Compound & Symmetry & Theory & Result & experiment \\
\hline
SrHfO3 & R-3c & HSE06 & calculated Eg^dir 5.80 eV; calculated density 7.61 g/cc; E_compound − E_competing phases 5 meV atom⁻¹ & SrHfO3 (Pnma): band gap = 6.1 eV (film, spectroscopic ellipsometry); SrHfO3 (perovskite): density = 7.74 g/cm³ (from unit-cell volume) \\
AgCuF4 & P21/c & r2SCANh & calculated Eg^dir 1.19 eV; calculated density 5.57 g/cc & - \\
MgHfN2 & I41/amd & HSE06 & calculated energy gap 1.8 eV & - \\
VRhSb & F-43m & r2SCAN & heat of formation -0.4 eV/atom & - \\